optB86b-vdW run on SnPtLaSi in Cmcm, no. 63 finished: volume = 22 Å³ per atom
GFN1-xTB (tight binding) run on SnGe2C4Si in I-42m, no. 121 finished: volume = 12 Å³ per atom
PET-OMat-S (machine-learned potential) run on Pb2GeHgTe4 in Cmmm finished: volume = 32 Å³ per atom
DFT (LDA) run on Fe2Si in P-3m1, +1% biaxial strain in the (0001) plane finished: volume = 10 Å³ per atom
DFT-PBEsol run on GaTi8N4 in I4/m, no. 87 finished: volume = 12 Å³ per atom
DFT-PBEsol run on NiCo2Fe5 in Cmm2, no. 35, uniaxial strain ∥ [100]: +2% finished: volume = 11 Å³ per atom
EAM (force field) run on Pt7Cu5 in P3m1, no. 156 finished: volume = 13 Å³ per atom
PET-OMat-S (machine-learned potential) run on PtZr3Hf3Sb2 in P-62m, no. 189 finished: volume = 22 Å³ per atom
DFT-PBEsol run on B5P2As2Sb in R3m, no. 160 finished: volume = 14 Å³ per atom
rSCAN run on NaCl-type YSe, pressure: 4.5 GPa finished: volume = 23 Å³ per atom; vs observed: YSe (Fm-3m) at ambient pressure: volume = 23.19 Å³/atom (diffraction)
MACE-MPA-0 (machine-learned potential) run on SbAlPAs in Cm finished: volume = 25 Å³ per atom
EAM (force field) run on Ni14CoPt in Amm2, no. 38 finished: volume = 11 Å³ per atom
DFT-PBEsol run on antiperovskite SnCa3O in Pm-3m, no. 221 finished: volume = 22 Å³ per atom; vs observed: volume = 22.59 Å³/atom (diffraction)
hybrid DFT (HSE06) run on InScY2N4 in C2, no. 5 finished: volume = 13 Å³ per atom
r2SCAN+D3(BJ)-ATM run on C22H32S4 in P-1, no. 2 finished: volume = 9 Å³ per atom; vs observed: volume = 9.39 Å³/atom (293 K, diffraction)
DFT-PBEsol run on PbCoRhTi in F-43m, no. 216 (remark: not the ground state) finished: volume = 15 Å³ per atom